Computed values

formula; space group; method; calculated smallest direct band-gap energy Eg,dir [eV]; calculated band gap with SOC [eV]; calculated minimum direct band gap with spin-orbit coupling [eV]; observed
Bi2MoO6; Pbca, no. 61; HSE06; 1.18; 1.04; 1.23; Bi2MoO6 (orthorhombic gamma phase (Aurivillius), Pca21): band gap = 2.73 eV (powder, UV-Vis diffuse reflectance)